First-principles data

GGA-PBEsol gives PbMnBaSb in Imm2 (remark: doubtful: it includes the strain energy of another functional's geometry) a formation energy of -0.23 eV/atom. MACE-MPA-0 (machine-learned potential) gives GeSiC2 in P3m1 a formation energy of 0.08 eV/atom. PET-OMat-S+D3(BJ) (machine-learned potential) predicts that NbCl2I2 in Immm has a formation energy of -1.18 eV/atom. LDA (VWN) gives BAs in P6_3/mmc (+4.5% uniaxial strain along [11-20]) a calculated band gap of 0.00 eV. Experiment gives unstrained BAs (cubic, F-43m) a band gap of 1.81 eV. GGA-PBE gives w-BN (-1% uniaxial strain along [1-100]) a calculated smallest direct gap of 8.261 eV. When BN (hexagonal (layered), P63/mmc) is measured, the smallest direct gap is 6.42 eV (film, 300 K, photocurrent excitation spectroscopy). GGA-PBEsol gives InBBi2 in R3m (on the lattice of InBSb2) a density of states within about 0.2 eV of the Fermi level of 0.280 states/eV per atom and a mean Fermi velocity of 5.164 10⁵ m/s. GGA-PBE gives InPb2N in Cmcm a formation energy of 0.41 eV/atom. GGA-PBE predicts that SnAg2Pd in Fm-3m has a volume of 18.4 Å³/atom.